Simulation summary

| compound | symmetry | case | theory | computed band gap [eV] | expt. |
|---|---|---|---|---|---|
| Y<sub>2</sub>Ag<sub>3</sub>Pt<sub>3</sub>P<sub>2</sub> | Fmm2, no. 42 | - | DFT-PBEsol | 0.00 | - |
| Zr3TaN | Pm-3m | - | SG4 | 0.00 | - |
| gallium mononitride | P6<sub>3</sub>/mmc, no. 194 | - | hybrid DFT (HSE06) | 2.64 | GaN (hexagonal): band gap = 3.4 eV (298 K, direct, approximate) |
| cobalt monoboride | Pnma, no. 62 | biaxial ε<sub>∥</sub> = +3%, (010) plane | DFT-PBEsol | 0.00 | unstrained CoB (Pnma): band gap = 0 eV (a metal, no gap) |
| zinc tungsten oxide | I4<sub>1</sub>/a, no. 88 | - | ωB97X | 8.85 | - |
| Te<sub>5</sub>Se<sub>3</sub>O<sub>18</sub> | R3, no. 146 | - | DFT (LDA) | 2.24 | - |
| InGa<sub>2</sub>AsSb<sub>2</sub> | P3m1, no. 156 | biaxial ε<sub>∥</sub> = -1.2%, (0001) plane | hybrid DFT (HSE06) | 0.00 | - |
| chalcopyrite AISe | - | (110) in-plane biaxial strain of +1.5%, no out-of-plane cell relaxation | AM05 | 0.00 | unstrained AgInSe2 (I-42d): band gap = 1.2 eV (powder, optical band gap) |
| SrAuPtSi<sub>2</sub> | I-4m2, no. 119 | - | DFT-PBEsol | 0.00 | - |
| TaCu2Al3 | P4/mmm | on the lattice of TaCu2Zn3 | M06-SX | 0.00 | - |
| MoCrN | P4/nmm, no. 129 | at the lattice parameters of NbCrN | HSE12s | 0.00 | - |
| Mg<sub>3</sub>S<sub>2</sub>Se | Immm, no. 71 | - | hybrid DFT (HSE06) | 3.22 | - |